Calculated properties

Task: estimate the r2SCAN+rVV10 result for HfV2S4Se2 [P-3m1].
Answer: calculated band gap 0.00 eV

Q: What does LDA give for Heusler ScNi2Sn [Fm-3m]?
A: The calculated band gap is 0.00 eV.

Q: What does r2SCANh give for C4CdHgN4SSe3 [P1]?
A: The calculated band gap is 3.30 eV.

Q: What does HSE06+D3(BJ) give for Br3INb2O2 [P1] (uniaxially strained by +3% along [010], zero transverse strain)?
A: The calculated band gap is 1.70 eV.

Q: What does B3LYP give for Ca4AsSeSCl [I-4m2] (+1% uniaxial strain along [100])?
A: The calculated band gap is 2.66 eV.

Task: estimate the HSE06 result for As2Be3PRbZn [Pmm2].
Answer: calculated band gap 1.10 eV

Task: estimate the WC result for Li2ZrO3 (lithium zirconium oxide) [Cmmm].
Answer: calculated band gap 3.53 eV
In the lab, Li2ZrO3 (C2/c) shows a smallest direct gap of 5.5 eV (powder, UV-vis diffuse reflectance).

Task: estimate the r2SCAN+SOC result for Ga7P3Bi2Sb2 [R3m] (on the lattice of In7P3Bi2Sb2).
Answer: calculated band gap 0.00 eV

Task: estimate the HSE06 result for BaNb2O6 (barium metaniobate) [C2/m] (-2.4% uniaxial strain parallel to [001]).
Answer: calculated band gap 5.00 eV
When unstrained BaNb2O6 (C2221) is measured, the band gap is 3.77 eV (powder, diffuse reflectance).

Task: estimate the HSE06 result for GeHf2 [I4/mcm] (+1% uniaxial strain parallel to [110]).
Answer: calculated band gap 0.00 eV
When unstrained GeHf2 (I4/mcm) is measured, the band gap is 0 eV (metallic, no gap).

Task: estimate the LDA result for MnP-type nickel monogermanide.
Answer: calculated band gap 0.00 eV

Task: estimate the rVV10 result for Bi2Te2Se [Cm] (remark: doubtful: the gap is so narrow that the bands may be crossed or inverted).
Answer: calculated band gap 0.09 eV
In experiments on Bi2Te2Se (R-3m), the band gap is 0.3 eV.